DFT results

CdAlSbSe (space group R3m, No. 160), biaxially strained by -2% in the (0001) plane; evGW0@r2SCAN; calculated lowest direct bandgap: 1.487 eV
hafnium zirconium platinum sulfide HfZrPtS6 (space group P3m1, No. 156); GW (G0W0 from PBEsol); calculated E_g: 1.39 eV
Cs2HgSe2 (space group I4/mmm); evGW@r2SCAN; calculated E_g: 4.14 eV; vs lab value: Cs2HgSe2 (Pbam): band gap = 2.9 eV (powder, diffuse reflectance)
CdHgSTe (space group Pmm2, No. 25), biaxially strained by +0.8% in the (001) plane; PBEsol0; calculated E_g: 1.09 eV
Ti-Nb-Al compound TiNb2Al2 (space group P4/mbm, No. 127); MACE-MPA-0 (machine-learned potential); bulk modulus K: 183 GPa
Mg4Se7O (space group R3); LDA; electron effective mass m*: 0.59 mₑ
Rh-Ni compound Rh2Ni3 (space group I4/mmm, No. 139); PET-OMat-S (machine-learned potential); lowest zone-centre optic mode frequency (negative when imaginary): 105.4 cm⁻¹
SnSi2 (space group I41/amd), -0.75% biaxial strain in the (001) plane; GFN1-xTB (tight binding); atomic volume: 24.8 Å3/atom
zinc-blende ZnSe, external pressure of 0.5 GPa; PBEsol (remark: without LO-TO splitting); highest optical phonon frequency at Γ: 211 cm⁻¹; vs lab value: ZnSe (zincblende, F-43m) at ambient pressure: highest zone-centre phonon = 207 cm⁻¹ (Raman scattering)
Sc-Hf-Ag compound Sc2HfAg (space group P4/mmm, No. 123); HSE06; C13: 59.13 GPa; C33: 113.1 GPa; C44: 54.03 GPa; Poisson's ratio (Voigt–Reuss–Hill average): 0.287; polycrystalline longitudinal elastic wave velocity v_l: 4.281 km/s; transverse sound velocity v_t of the polycrystalline aggregate: 2.341 km/s
tin oxide SnO2 (space group Cc, No. 9); r2SCAN+D3(BJ) (remark: doubtful: it includes the strain energy of another functional's geometry); enthalpy of formation: -1.40 eV per atom; vs lab value: SnO2 (rutile, P42/mnm): formation enthalpy = -138.8 kcal/mol, or -2.006 eV/atom
CdGePAs (space group I212121, No. 24); PBEsol+D3(BJ); calculated E_g: 0.36 eV
rock-salt BaTe, biaxially strained by +1.5% in the (110) plane; PBEsol (remark: without LO-TO splitting); highest optical phonon frequency at Γ: 96 cm⁻¹
magnesium zinc selenide MgZnSe2 (space group R-3m, No. 166), biaxially strained by +1% in the (0001) plane; PET-MAD-S 1.6 (machine-learned potential); atomic volume: 20.0 Å3/atom
3R-NbS2 (space group R3m, No. 160), +0.75% shear, axes [11-20] and [1-100]; HSE06+D3(BJ); calculated E_g: 0.00 eV; vs lab value: unstrained NbS2 (2H, P63/mmc): band gap = 0 eV (a metal, no gap)
rubidium lithium yttrium chloride RbLi2YCl6 (space group R-3, No. 148); PBEsol; calculated E_g: 5.17 eV
cadmium zinc sulfide Cd7ZnS8 (space group P3m1, No. 156); DD-RSH-CAM; calculated lowest direct bandgap: 2.773 eV
Hf-Ag-Ga compound HfAgGa (space group P-6m2, No. 187); rSCAN (remark: doubtful: it includes the strain energy of another functional's geometry); enthalpy of formation: -0.28 eV per atom
wurtzite GaN (space group P63mc, No. 186); r2SCAN (remark: without LO-TO splitting); highest optical phonon frequency at Γ: 697 cm⁻¹; vs lab value: highest zone-centre phonon = 692 cm⁻¹ (300 K, inelastic x-ray scattering)
Sc-Pd-Ag compound Sc2PdAg (space group P4/mmm, No. 123); vdW-DF-cx; N(E) within ~0.2 eV of E_F: 0.838 states/eV per atom; ⟨v_F⟩: 4.555 10⁵ m/s
V2Pd (space group P4/nmm); HSE06 (remark: doubtful: it includes the strain energy of another functional's geometry); enthalpy of formation: -0.26 eV per atom
Ti-Pt-Hg compound TiPtHg (space group P4/nmm, No. 129); MACE-MPA-0 (machine-learned potential); atomic volume: 18.2 Å3/atom
hafnium zinc nitride Hf2ZnN (space group P63/mmc, No. 194); MACE-MPA-0 (machine-learned potential); atomic volume: 15.6 Å3/atom
calcium lutetium gallium silicide CaLuGaSi (space group Amm2, No. 38), same cell size and shape as CaLaGaSi; HSE03; calculated E_g: 0.00 eV